First-principles data

r2SCAN gives Hg2BeSTe2 (I-4m2) a lowest optical phonon at the zone centre (negative if imaginary) of 20.33 cm⁻¹.

MACE-MPA-0 (machine-learned potential) predicts that Cu3PtY2La2 (Pmm2) (Pmm2 configuration, 25% heteroatomic pairs) has an energy relative to the Pmm2 order with 75% unlike pairs of -4.708 meV/atom.

PBEsol predicts that MnNbRh2 (P4/mmm) has a formation energy of -0.24 eV/atom.

HSE06 gives CrW5Ta (Fmm2) a calculated band gap of 0.00 eV.

r2SCAN gives NbTiO4 (I-4m2) a density of 4.571 g/cm³, a mean distance to the nearest neighbour of 1.997 Å, a lattice constant a of 3.906 Å, a lattice constant c of 9.752 Å and a mean distance from the Nb site to its 6 nearest neighbours of 1.999 Å.

r2SCAN+rVV10 gives PtHf2Si2 (C2/m) (at the lattice parameters of Hf2NiSi2) a density of states within about 0.2 eV of the Fermi level of 0.427 states/eV per atom.

SCAN+rVV10 gives RuCu4Al5 (C2/m) (remark: doubtful: it includes the strain energy of another functional's geometry) a formation energy of -0.36 eV/atom.

r2SCAN gives InAgAuCu (Pmm2) a reflectance at 589 nm of 74.97 %, an extinction coefficient at 589 nm of 3.349, a refractive index at 193 nm of 1.109 and an extinction coefficient at 193 nm of 1.504.

PBEsol gives AgGdGe (P63/mmc) a formation energy of -0.64 eV/atom.

r2SCAN gives Sr2Ca2AsBiO (I4mm) (under biaxial strain of -3% in the (110) plane) a lattice constant a of 4.683 Å, a lattice constant c of 16.35 Å, a density of 5.150 g/cm³, a mean distance to the nearest neighbour of 2.709 Å, a shortest distance from Sr to its first shell of neighbours of 2.554 Å and a longest distance from Sr to its first shell of neighbours of 3.444 Å.

LDA predicts that CsVCl3 (P63/mmc) has a largest spin moment on one atom of 1.967 μB. Experimentally, CsVCl3 (P63/mmc) has an ordered moment of 1.97 μB (for V, extrapolated to 0 K, by neutron scattering).

HSE06+D3 predicts that S (P21/c) (at 1.5 GPa) has a longest distance from S to its first shell of neighbours of 2.051 Å and a change in volume of -14.52 %.

HSE06 gives BiScZn (P4/nmm) (remark: doubtful: it includes the strain energy of another functional's geometry) a formation energy of -0.41 eV/atom.

r2SCAN predicts that delta-titanium hydride (-1% axial strain in the [110] direction) has a density of states within about 0.2 eV of the Fermi level of 0.386 states/eV per atom, a mean Fermi velocity of 2.383 10⁵ m/s, an energy relative to the unstrained cell of -3.132 meV/atom and a uniaxial stress, positive in tension of 0.952 GPa.

PBEsol+DMFT gives NiCoFeMn (R3m) (under biaxial strain of +1.5% in the (0001) plane) a largest lasting moment of a d shell in the paramagnet of 1.592 μB, a largest instantaneous moment of a d shell of 2.446 μB and a mass enhancement of the quasiparticles of 2.641.

LDA predicts that ordered Mg0.5Zn0.5S0.875Se0.125 (P3m1) (under biaxial strain of +3% in the (10-10) plane) has a calculated smallest direct gap of 1.396 eV.

r2SCANh gives ZrBiLaPbO6 (R3) a calculated band gap of 3.86 eV.

r2SCAN predicts that IrCoSb2O8 (P-1) (under biaxial strain of -0.75% in the (010) plane) has a volume of 11.1 Å³/atom.

r2SCAN predicts that ThSi2-type barium digermanide has a formation energy of -0.58 eV/atom.

PBEsol predicts that Ge3Hg3Se5Te (C2/m) has a formation energy of -0.13 eV/atom.

r2SCAN+SOC gives Ag3Ti3Hf3Hg2Mg (Cmm2) (+1% [010] uniaxial strain, lateral dimensions fixed) a density of states within about 0.4 eV of the Fermi level of 0.564 states/eV per atom.

r2SCAN predicts that HfCr4Zn3 (P4/mmm) (remark: not the ground state) has a density of states within about 0.2 eV of the Fermi level of 0.526 states/eV per atom, a spin polarisation near the Fermi level of -30.78 %, a shear modulus (Hill average) of 56.01 GPa, a Young's modulus (Hill average) of 141.3 GPa, an elastic constant C11 of 162.4 GPa and an elastic constant C12 of 66.40 GPa.

PET-OMAD-S (machine-learned potential) gives ordered In0.8Ga0.2As0.8P0.2 (R3m) a volume of 26.6 Å³/atom.

GW (G₀W₀@PBE) predicts that cubic BaTiO3 (Pm-3m) (+3% shear strain between [001] and [110]) has a calculated smallest direct gap of 3.016 eV. When unstrained BaTiO3 (Pm-3m) is measured, the band gap is 3.41 eV (thermal gap from high-temperature equilibrium conductivity (above 600 C), conductivity minimum vs PO2).

PET-OMAD-S (machine-learned potential) predicts that ordered AuInTe1.5S0.5 (C2) has a formation energy of -0.18 eV/atom.

PBEsol gives LiCaSeF (P4/nmm) a volume of 16.6 Å³/atom.

HSE06 predicts that InGdS2 (R-3m) has a calculated band gap of 1.28 eV.

MACE-MPA-0 (machine-learned potential) predicts that AgCuY2Se4 (C2/m) (C2/m configuration, 100% heteroatomic pairs) has a bulk modulus of 45 GPa.

LAK predicts that Rh2TaMg (Fm-3m) has a calculated band gap of 0.00 eV.

LAK predicts that YAgSSe (P21) (at 2 GPa) has an electron effective mass of 0.63 m_e.

WC gives PtSbS (P213) a formation energy of -0.46 eV/atom.

HSE06 gives Ga3In4P6Sb (R3m) a formation energy of -0.33 eV/atom.